Simulation summary

Within PET-OMat-S (machine-learned potential), FePt2Ni5 in P4/mmm is found to have a cell volume per atom of 12.2 Å3/atom. Si2CO6 in C222 was studied in SevenNet-0+D3(BJ) (machine-learned potential), where its cell volume per atom equals 11.7 Å3/atom. Within MACE-MPA-0 (machine-learned potential), Ga3PAs2 in P3m1 is found to have a cell volume per atom of 22.7 Å3/atom. cubic strontium titanate (under uniaxial strain of +2% in the [001] direction) was studied in vdW-DF, where its cell volume per atom equals 12.7 Å3/atom. In experiments on unstrained SrTiO3 (Pm-3m), the volume is 11.91 Å³/atom (diffraction). strontium subnitride in R-3m (under uniaxial strain of -0.5% in the [0001] direction) was studied in PBEsol (remark: doubtful: the cell may not be fully relaxed), where its cell volume per atom equals 28.6 Å3/atom. InGaSSe in P-6m2 (-1.5% biaxial strain in the (0001) plane) was studied in r²SCAN+D4, where its cell volume per atom equals 25.0 Å3/atom. Within PBE, PbGe2Se3 in P-3m1 is found to have a cell volume per atom of 25.0 Å3/atom. Pb5SSe2Te2 in Imm2 was studied in PET-MAD-S 1.6 (machine-learned potential), where its cell volume per atom equals 31.3 Å3/atom. bcc nickel was studied in LDA, where its cell volume per atom equals 10.2 Å3/atom. As measured, Ni (Fm-3m) has a volume of 10.94 Å³/atom (293 K, diffraction). ScGe2SbTe5 in P3m1 was studied in LDA, where its cell volume per atom equals 27.2 Å3/atom. fluorite-type AuGa2 was studied in RPBE, where its cell volume per atom equals 20.7 Å3/atom. In the lab, it shows a volume of 18.57 Å³/atom (diffraction). Within rev-vdW-DF2, Ge2Sc2Se5 in P-3m1 is found to have a cell volume per atom of 23.5 Å3/atom. SnZnSeTe in Pm was studied in PBEsol, where its cell volume per atom equals 28.0 Å3/atom. Within PBE, ordered Ta0.5Nb0.5C in R-3m (-1.5% (0001) biaxial strain) is found to have a cell volume per atom of 11.0 Å3/atom. Within rev-vdW-DF2, B6N5As in R32 (at 3 GPa) is found to have a cell volume per atom of 9.5 Å3/atom. Fe2RuPd in Pmmm was studied in PET-OMat-S (machine-learned potential), where its cell volume per atom equals 13.1 Å3/atom. Cs5Ag3 in P3m1 was studied in PET-OMat-S (machine-learned potential), where its cell volume per atom equals 68.5 Å3/atom. B2 PtAl in Pm-3m (+0.75% biaxial strain in the (001) plane) was studied in r2SCAN, where its cell volume per atom equals 14.4 Å3/atom. ordered Hf0.5Zr0.5N in P4/mmm (under uniaxial strain of -0.5% in the [110] direction) was studied in PBE, where its cell volume per atom equals 11.9 Å3/atom. L12 ScGa3 in Pm-3m was studied in SevenNet-l3i5 (machine-learned potential), where its cell volume per atom equals 17.5 Å3/atom. Experimentally, it has a volume of 17.17 Å³/atom (diffraction). ordered HgS0.5Te0.5 in P-4m2 (+1% (001) biaxial strain) was studied in PBE, where its cell volume per atom equals 32.0 Å3/atom. Within r2SCAN, In6As5N in P31m (+2.4% (0001) biaxial strain) is found to have a cell volume per atom of 26.7 Å3/atom. 1T-SnSe2 in P-3m1 (+0.5% uniaxial strain along [1-100]) was studied in LDA, where its cell volume per atom equals 24.7 Å3/atom. Measurements on unstrained SnSe2 (P-3m1) find a volume of 25.73 Å³/atom (diffraction). Within PBE+D3(BJ), InTe in C2/m is found to have a cell volume per atom of 30.5 Å3/atom. Experiment gives InTe (Fm-3m) a volume of 29.22 Å³/atom (diffraction). TiSi3O8 in P3m1 (+3% biaxial strain in the (10-10) plane) was studied in PBEsol, where its cell volume per atom equals 19.2 Å3/atom. Within TPSS, γ-CuTi-type TiAg (under uniaxial strain of +1.5% in the [100] direction) is found to have a cell volume per atom of 17.1 Å3/atom. Experiment gives unstrained TiAg (P4/mmm) a volume of 17.17 Å³/atom (diffraction). Fe2Co3Ni3 in P4mm was studied in SevenNet-0 (machine-learned potential), where its cell volume per atom equals 11.0 Å3/atom. Within PET-OMat-S+D3(BJ) (machine-learned potential), zinc metatitanate in Pna21 (+3% (001) biaxial strain) is found to have a cell volume per atom of 10.5 Å3/atom. silver chromium disulfide in R3m (-1.5% (0001) biaxial strain) was studied in PBEsol, where its cell volume per atom equals 17.1 Å3/atom. When unstrained AgCrS2 (R3m) is measured, the volume is 18.11 Å³/atom (diffraction). Within SevenNet-l3i5 (machine-learned potential), Cd5BeSe6 in P-3m1 is found to have a cell volume per atom of 22.2 Å3/atom. Pt2Al3 in P-3m1 (-0.8% (0001) biaxial strain) was studied in MACE-MPA-0 (machine-learned potential), where its cell volume per atom equals 16.0 Å3/atom. Within PBEsol, TaW4 in C2/m (+2.4% biaxial strain in the (001) plane) is found to have a cell volume per atom of 16.5 Å3/atom.